Task: estimate the LDA result for hexagonal zinc metatitanate (remark: doubtful).
Answer: effective mass of electrons 3.28 m0

Q: What does PBE give for α-quartz beryllium difluoride (remark: doubtful)?
A: The harmonic average of the effective mass of holes over crystal directions is 6.444 m0.

Task: estimate the r2SCAN result for NiAs-type nickel bismuthide (ε_[0001] = +2%, uniaxial).
Answer: lowest Γ-point phonon frequency excluding acoustic modes (imaginary reported as negative) 92.51 1/cm

Q: What does PBE give for Ba3SnTi2O9 (space group P4/mmm)?
A: The E<sub>f</sub> is -2.78 eV/atom.

Q: What does PBEsol give for Zr<sub>2</sub>Ni (space group I4/mcm, no. 140) (at 4 gigapascals)?
A: The lowest Γ-point phonon frequency excluding acoustic modes (imaginary reported as negative) is 130.6 1/cm.

Task: estimate the SevenNet-0 (machine-learned potential) result for NbCr<sub>2</sub>Ta<sub>3</sub>C<sub>6</sub> (space group P3, no. 143).
Answer: bulk modulus B<sub>0</sub> 219 GPa

Q: What does PBE give for In<sub>2</sub>GaAlO<sub>6</sub> (space group Cm, no. 8)?
A: The a is 12.62 Å, the unit-cell parameter b is 3.238 Å, the lattice parameter c is 6.030 Å, the density ρ is 5.748 g cm⁻³, the mean distance to the closest neighbouring atom is 1.932 Å and the cell angle beta (conventional cell) is 98.16 deg.

Task: estimate the LDA result for TaCo<sub>2</sub> (space group Fd-3m, no. 227) (remark: doubtful).
Answer: cell volume per atom 11.9 Å³/atom
Experiment gives it a volume of 12.59 Å³/atom (diffraction).

Task: estimate the PET-OMAD-S (machine-learned potential) result for NiAs-type molybdenum mononitride (remark: doubtful: it includes the strain energy of another functional's geometry).
Answer: E<sub>f</sub> -0.62 eV/atom
Experimentally, MoN (phase not stated) has a formation enthalpy of -17 kcal/mol, or -0.369 eV/atom.

Q: What does PBE+D3(BJ) give for indium(II) telluride (space group P6<sub>3</sub>/mmc, no. 194)?
A: The cell volume per atom is 35.3 Å³/atom.
When InTe (Fm-3m) is measured, the volume is 29.22 Å³/atom (diffraction).

Task: estimate the r2SCAN+rVV10 result for Pb<sub>2</sub>Zr<sub>2</sub>N<sub>3</sub>F<sub>3</sub> (space group Pmmm, no. 47) (at 15 gigapascals).
Answer: cell volume per atom 13.6 Å³/atom

Task: estimate the PBE result for La3TiAl2O9 (space group P4/mmm) (-1% uniaxial strain along [110]).
Answer: a 3.850 Å, lattice parameter c 11.63 Å, density ρ 6.379 g cm⁻³, mean distance to the closest neighbouring atom 2.068 Å, minimum first-shell coordination distance d<sub>min</sub> of La 2.702 Å and distance from La to its farthest first-shell neighbor 2.789 Å